Calculated properties

formula  space group  system  method  result  expt.
O₉Sc₄Y₂  R3  -  DFT (PBEsol)  a-axis length 5.960 Å; length of lattice vector c 17.15 Å  -
Cd₄KP₃  R3̄m  under -3% of biaxial strain in the (0001) plane  DFT (PBEsol)  a-axis length 4.199 Å; length of lattice vector c 35.92 Å  unstrained Cd4KP3 (R-3m): a = 4.353, c = 35.381 Å (200 K, diffraction)
CGe₂O₂  I4̄m2  Cl incorporated on the O sublattice (Cl_O), under -0.5% of biaxial strain in the (001) plane (on the ordered crystal's own axes), 1 in 10  PBE+D3(BJ)  a-axis length 3.115 Å; length of lattice vector c 13.96 Å; average of the 2 shortest interatomic distances from the doping site 2.329 Å; lattice volume change on a per-atom basis 10.71 %  -
Co₂Mn₃Ni₇  P2/m  -  r2SCAN meta-GGA  a-axis length 5.031 Å; b-axis lattice constant 3.590 Å; length of lattice vector c 7.869 Å  -
As₂Hf₃PRu₃  P3  Si incorporated on the As sublattice (Si_As) (next to 3 Hf and 6 Ru), 1 in 6  DFT (PBEsol)  a-axis length 6.461 Å; length of lattice vector c 3.829 Å; average of the 9 shortest interatomic distances from the doping site 2.545 Å; lattice volume change on a per-atom basis -0.538 %  -
CaF2-type cobalt disilicide  -  -  DFT-LDA  a-axis length 5.287 Å  a = 5.356 Å (CaF2 structure, 298 K)
HfSe₈Sn₃  P2/m  Te incorporated on the Se sublattice (Te_Se) (site 3 of 4), 1 in 16  PBE+D3(BJ)  a-axis length 6.057 Å; b-axis lattice constant 3.820 Å; length of lattice vector c 13.36 Å; average of the 3 shortest interatomic distances from the doping site 2.908 Å; lattice volume change on a per-atom basis 1.354 %  -
SSeW  P3m1  -  PBE+D3(BJ)  a-axis length 3.213 Å; length of lattice vector c 24.89 Å  -
Bi₂Sb₂SeTe₅  -  nanosheet  DFT (PBEsol)  a-axis length 4.242 Å; b-axis lattice constant 7.366 Å; geometric thickness (center to center of the outermost atoms) 7.469 Å  -
A7 antimony  -  -  DFT (PBE)  a-axis length 4.378 Å; length of lattice vector c 11.54 Å; density 6.330 g/cm3; mean distance to the closest neighbouring atom 2.951 Å; min. internuclear distance 2.951 Å  a = 4.307, c = 11.273 Å (rhombohedral, hexagonal axes), density = 6.7 g/cm³ (antimony, A7 (arsenic type))
Ru3Rh  P-6m2  under -0.5% of biaxial strain in the (0001) plane  DFT (PBE)  a-axis length 2.709 Å; length of lattice vector c 8.655 Å  -
InS₂Se₂Ta  P2₁/c  As incorporated on the S sublattice (As_S), 6.25% As  DFT (PBEsol)  a-axis length 6.299 Å; b-axis lattice constant 6.364 Å; length of lattice vector c 6.395 Å; average of the 3 shortest interatomic distances from the doping site 2.599 Å; lattice volume change on a per-atom basis 0.652 %  -
TaMo2  Cmcm  -  DFT (PBEsol)  a-axis length 3.169 Å; b-axis lattice constant 13.53 Å; length of lattice vector c 4.482 Å; density 12.89 g/cm3; mean distance to the closest neighbouring atom 2.706 Å; min. internuclear distance 2.686 Å  -
HfO₄W  P1̄  Nb incorporated on the W sublattice (Nb_W), 16.7% Nb  DFT (PBE)  a-axis length 5.034 Å; b-axis lattice constant 5.135 Å; length of lattice vector c 5.358 Å; average of the 7 shortest interatomic distances from the doping site 2.115 Å; lattice volume change on a per-atom basis 0.335 %  -
Co₃TaTi₂  Cm  -  r2SCAN meta-GGA  a-axis length 11.31 Å; b-axis lattice constant 3.668 Å; length of lattice vector c 7.732 Å; ∠(a, c) of the conventional cell 91.30 deg  -
CuMn₂NiSb₂  P4̄m2  -  DFT (PBEsol)  a-axis length 4.173 Å; length of lattice vector c 5.921 Å; density 7.658 g/cm3; mean distance to the closest neighbouring atom 2.543 Å; Ni–neighbour distance averaged over the 8 closest atoms 2.535 Å  -
Ga2Al2SbAs3  C2  Si substituting for Al (next to 4 As), 1 in 12  DFT (PBEsol)  a-axis length 8.172 Å; b-axis lattice constant 11.59 Å; length of lattice vector c 4.101 Å; average of the 4 shortest interatomic distances from the doping site 2.452 Å; lattice volume change on a per-atom basis 0.160 %  -
PbV2O6  C2/m  -  rev-vdW-DF2  a-axis length 15.71 Å; b-axis lattice constant 3.670 Å; length of lattice vector c 9.467 Å; density 5.252 g/cm3; mean distance to the closest neighbouring atom 1.806 Å; ∠(a, c) of the conventional cell 110.2 deg  PbV2O6 (Pnma): density = 5.88 g/cm³
nickel orthotitanate  Fd3̄m  Al incorporated on the Ti sublattice (Al_Ti), 25% Al  DFT (PBEsol)  a-axis length 8.215 Å; average of the 4 shortest interatomic distances from the doping site 1.811 Å; lattice volume change on a per-atom basis -1.879 %  -
AsIn₂P  P4̄m2  S incorporated on the As sublattice (S_As), 1 in 8  DFT (PBE)  a-axis length 4.297 Å; length of lattice vector c 6.093 Å; average of the 4 shortest interatomic distances from the doping site 2.682 Å; lattice volume change on a per-atom basis 0.439 %  -
Al₄As₂In₃P₅  P1  -  DFT (PBE)  a-axis length 4.061 Å; b-axis lattice constant 7.051 Å; length of lattice vector c 12.20 Å  -
MgO₂Zn  P3m1  N incorporated on the O sublattice (N_O) (site 1 of 8), 4.17% N  DFT (PBE)  a-axis length 3.304 Å; length of lattice vector c 20.77 Å; average of the 4 shortest interatomic distances from the doping site 1.993 Å; lattice volume change on a per-atom basis 0.102 %  -
silver tin diselenide  R3̄m  Ti incorporated on the Sn sublattice (Ti_Sn), 25% Ti  r2SCAN meta-GGA  a-axis length 4.007 Å; length of lattice vector c 19.55 Å; average of the 6 shortest interatomic distances from the doping site 2.658 Å; lattice volume change on a per-atom basis -1.813 %  -
AsIn₆P₅  C222  Ge incorporated on the P sublattice (Ge_P) (site 1 of 3), 10% Ge  DFT (PBEsol)  a-axis length 5.890 Å; b-axis lattice constant 17.91 Å; length of lattice vector c 5.902 Å; average of the 4 shortest interatomic distances from the doping site 2.588 Å; lattice volume change on a per-atom basis 0.900 %  -